Task: estimate the HSE06 hybrid DFT result for KNaSe [P6_3/mmc, hexagonal].
Answer: theoretical band gap 2.76 eV

Q: What does r2SCAN meta-GGA give for U3BC3 [P4/nmm, tetragonal]?
A: The net moment is 0.06 μB/atom.

Q: What does HSE06+D3 give for TiGeBr6 [R3, rhombohedral]?
A: The theoretical least direct gap is 1.91 eV, the density is 4.42 g/cm³ and the energy above competing phases is 28 meV/atom.

Q: What does r²SCAN+rVV10 give for K2Au2P2Se6 [C2/m]?
A: The volume is 26.6 Å³/atom.

Task: estimate the HSEsol result for Rb2SiAs2 [Ibam].
Answer: theoretical band gap 1.65 eV

Task: estimate the r2SCAN meta-GGA result for Ni3V3S8 [Cm, monoclinic].
Answer: volume 15.7 Å³/atom

Task: estimate the DFT (PBE) result for BaCd2P2 [I4_1/amd, tetragonal].
Answer: volume 30.8 Å³/atom

Q: What does r²SCAN+rVV10 give for Li2Ge2O5 [Ccc2, orthorhombic]?
A: The shear modulus is 38 GPa and the Young's modulus is 96 GPa.

Task: estimate the PBEsol+DMFT at 600 K with a fixed double counting, paramagnetic result for ScMnCo2 [Fm-3m, cubic] (double counting: fixed, kelvin: 600).
Answer: paramagnet's gap by DMFT 0.0 eV, paramagnet's largest lasting local moment along one axis by DMFT 3.5 μB and largest instantaneous local moment along one axis by DMFT 3.64 μB

Task: estimate the r²SCAN+U result for Cr5V3O16 [C2, monoclinic].
Answer: density 4.76 g/cm³, energy above competing phases 38 meV/atom and states at Fermi level 0.13 per eV per atom

Q: What does DFT (PBE) give for CsCr2Br7 [Fdd2, orthorhombic]?
A: The net moment is 0.60 μB/atom.

Task: estimate the r2SCAN meta-GGA result for Mn3Co6Ge2As [P-3m1].
Answer: volume 11.6 Å³/atom

Task: estimate the r2SCAN meta-GGA result for RbSn2 [P6_3/mmc, hexagonal].
Answer: volume 39.0 Å³/atom

Q: What does HSE06 hybrid DFT give for K3LiCu2As2 [C2/m, monoclinic]?
A: The volume is 26.2 Å³/atom.

Q: What does DFT (PBE) give for GdPd2In [Fm-3m]?
A: The volume is 20.1 Å³/atom.
In experiments on GdPd2In (Fm-3m), the volume is 19.27 Å³/atom (diffraction).

Task: estimate the DFT (PBE) result for LiBaNbSe4 [I-4, tetragonal].
Answer: volume 31.1 Å³/atom

Task: estimate the PBE0 result for BeAl2O4 [R3m, rhombohedral].
Answer: theoretical least direct gap 9.37 eV, density 3.73 g/cm³ and energy above competing phases 39 meV/atom
In the lab, BeAl2O4 (Pnma) shows a band gap of 9.0 eV (approximate value) and a density of 3.7 g/cm³.

Task: estimate the HSE06 hybrid DFT result for NbF4 [I4/mmm].
Answer: band gap by HSE06 2.57 eV

Q: What does r²SCAN+U give for BaCoTeO6 [P312, trigonal]?
A: The density is 5.38 g/cm³ and the energy above competing phases is 3 meV/atom.

Task: estimate the r2SCAN meta-GGA result for Sc6FeTe2 [P-62m, hexagonal].
Answer: largest atomic moment 2.39 μB, magnetisation 0.13 T, size of the spin polarisation at Fermi level 3 % and lead of parallel spins over the best other order 16 meV per magnetic atom

Task: estimate the r2SCAN meta-GGA result for Na2ZnH4 [P21/m].
Answer: energy of formation -0.23 eV/atom

Task: estimate the DFT (PBE) result for CaSiB2O6 [I-42d, tetragonal].
Answer: volume 11.1 Å³/atom

Q: What does r2SCAN meta-GGA give for Pa2Rh2In [P4/mbm, tetragonal]?
A: The density is 12.35 g/cm³, the cohesive energy is 6.00 eV/atom and the states at Fermi level is 1.143 per eV per atom.

Q: What does r2SCAN meta-GGA give for Sr2CrS3 [P4/nmm, tetragonal]?
A: The theoretical least direct gap is 0.72 eV.

Task: estimate the r2SCAN meta-GGA result for NpGa2 [P6_3/mmc, hexagonal].
Answer: largest atomic moment 3.82 μB, magnetisation 0.00 T, size of the spin polarisation at Fermi level 0.0 % and lead of parallel spins over the best other order -175 meV per magnetic atom
In the lab, NpGa2 (P6/mmm) shows an ordered moment of 2.39 μB (for Np, Mössbauer spectroscopy and magnetization).

Task: estimate the r²SCAN+rVV10 result for GeF2 [P2_12_12_1, orthorhombic].
Answer: theoretical least direct gap 4.75 eV

Task: estimate the r²SCAN+rVV10 result for Ba2ZnF6 [I4/mmm].
Answer: shear modulus 33 GPa and Young's modulus 86 GPa

Task: estimate the r2SCAN meta-GGA result for FeB-type ZrGe.
Answer: volume 18.8 Å³/atom

Task: estimate the PET-OMATPES, in a cluster expansion on structures that the potential relaxed and DFT didn't result for CaVO2 [R-3m, rhombohedral] (pair: Ca V).
Answer: disordering temperature by a learned potential's cluster expansion 1098 K, temperature of full disorder by a learned potential's cluster expansion 1119 K, share of antisites at 1000 K by a learned potential's cluster expansion 5.9 % and ordering energy by a learned potential's cluster expansion 36 meV per atom

Q: What does r²SCAN+rVV10 give for Cs2PdBr5 [I4/mmm, tetragonal]?
A: The energy of formation is -1.28 eV/atom.

Task: estimate the DFT (PBE) result for LuNi4Sn [F-43m, cubic].
Answer: density 10.19 g/cm³, energy above competing phases 3 meV/atom, cohesive energy 4.79 eV/atom and states at Fermi level 0.79 per eV per atom

Task: estimate the r2SCAN meta-GGA result for Sr2CoSbO6 [P-1, triclinic].
Answer: density 5.89 g/cm³, energy above competing phases 45 meV/atom and cohesive energy 5.00 eV/atom